Calculated properties

compound	symmetry	system	method	result	expt.
CaFe2O6	P-31m	-	r2SCAN+U	magnetic moment 0.00 μB per atom	-
double perovskite Sr2InSbO6	-	-	HSE06	calculated least direct gap 3.61 eV	optical gap 4.0 eV (roughly, leaving aside a weak absorption at lower energies, at room temperature, by diffuse reflectance, on a powder)
Cu2HfS2Cl2	P-3m1, no. 164	-	r2SCAN+rVV10	magnetic moment 0.00 μB per atom	-
potassium copper molybdenum oxide KCuMo2O8	C2/m, no. 12	-	r²SCAN	density 3.49 g/cm³; energy above competing phases 81 meV/atom; cohesive energy 5.00 eV/atom	-
cesium mercury gallium fluoride CsHgGaF6	Pmmm, no. 47	-	r2SCAN+rVV10	density 4.89 g/cm³; energy above competing phases 90 meV/atom; cohesive energy 3.62 eV/atom	-
gadolinium platinum germanide GdPtGe	Pnma, no. 62	-	r²SCAN	volume 19.8 Å³ per atom	-
chromium niobium vanadium oxide CrNbVO6	P42nm, no. 102	-	PBE+U	largest atomic moment 2.43 μB; magnetisation 0.48 T; lead of parallel spins over the best other order 13 meV per magnetic atom	-
sodium iron oxide Na3Fe2O4	C2221, no. 20	transition: Curie	r2SCAN linear response, mean field	mean-field Curie temperature by linear response 714 K	-
cubic perovskite cesium calcium fluoride	-	-	r²SCAN	formation energy -3.74 eV per atom	-
CoFeO2(OH)2	Pm, no. 6	-	r2SCAN+rVV10	largest atomic moment 3.74 μB; magnetisation 0.00 T; lead of parallel spins over the best other order -49 meV per magnetic atom	-
potassium iron oxide K3FeO3	C2/m, no. 12	-	r²SCAN	calculated band gap 2.13 eV	-
K2GeTeS2	C2/m	-	r2SCAN+rVV10	mass that the first step takes up as O2 1.4 %	-